MEAM (force field) predicts that aluminum has a volume per atom of 16.5 Å³ per atom. In experiments on it, the volume is 16.41 Å³/atom (diffraction). SevenNet-0 (machine-learned potential) predicts that HfZr3O8 in P-42m has a volume per atom of 11.6 Å³ per atom. LAK predicts that GaSc2N3 in C2/m has a volume per atom of 11.0 Å³ per atom. r²SCAN predicts that 211 MAX phase AlNb2C (at 3 gigapascals) has a volume per atom of 14.3 Å³ per atom. SCAN predicts that NbHfCN in P4/mmm has a volume per atom of 11.3 Å³ per atom. PET-OMAD-S (machine-learned potential) predicts that SiGa in I-4m2 has a volume per atom of 16.6 Å³ per atom. r²SCAN gives Zn6S5Se in P3m1 a volume per atom of 20.1 Å³ per atom. MACE-MPA-0 (machine-learned potential) gives PtTi3Si4 in Pm (+0.8% equibiaxial strain in (001)) a volume per atom of 14.7 Å³ per atom. GGA-PBE gives Nb2Mo2CN3 in P3m1 a volume per atom of 10.7 Å³ per atom. GGA-PBEsol gives monoclinic yttrium niobate (-0.8% [100] uniaxial strain) a volume per atom of 12.1 Å³ per atom. Experiment gives unstrained YNbO4 (C2/c) a volume of 12.36 Å³/atom (diffraction). LDA gives lanthanum aluminate in P3m1 a volume per atom of 12.7 Å³ per atom. In experiments on LaAlO3 (Pm-3m), the volume is 11.08 Å³/atom (diffraction). LDA+U predicts that GeTiO4 in P-6m2 has a volume per atom of 22.7 Å³ per atom. AM05 gives Cd4S3Se in Amm2 (+1.5% uniaxial strain along [010]) a volume per atom of 25.6 Å³ per atom. optB88-vdW gives InSc5N5Sb in P3m1 a volume per atom of 16.9 Å³ per atom. PBE+U predicts that Ni2TiO5 in C2/c has a volume per atom of 10.3 Å³ per atom. GGA-PBE predicts that Nb5N6 in P63/mcm has a volume per atom of 11.2 Å³ per atom. As measured, Nb5N6 (P63/mcm) has a volume of 11.02 Å³/atom (diffraction).